DFT results

Within GAM, Ti2N2O (space group Cmc21) is found to have a volume per atom of 16.7 Å3/atom.
TiTaWPt intermetallic (space group P4mm, no. 99) was studied in DFT-r2SCAN, where its volume per atom equals 16.2 Å3/atom.
Within PET-MAD-S 1.6 (machine-learned potential), Nb2WMo intermetallic (space group Fm-3m, no. 225) is found to have a volume per atom of 17.0 Å3/atom.
Cu2VTeS3 (space group Cm, no. 8) ((001) in-plane biaxial strain of +0.75%) was studied in rVV10, where its volume per atom equals 22.9 Å3/atom.
the molybdenum bromide MoBr6 (space group P-31m, no. 162) was studied in rVV10, where its volume per atom equals 28.9 Å3/atom.
Within DFT-PBEsol, Pt2CuGa intermetallic (space group P4/mmm, no. 123) is found to have a volume per atom of 13.8 Å3/atom.
In the lab, unstrained VNi3 (I4/mmm) shows a volume of 11.14 Å³/atom (diffraction). D022 VNi3 ((001) in-plane biaxial strain of +0.75%) was studied in DFT-HSE06, where its volume per atom equals 10.8 Å3/atom.
Within HISS, Y2Ni2In intermetallic (space group Immm, no. 71) is found to have a volume per atom of 19.8 Å3/atom.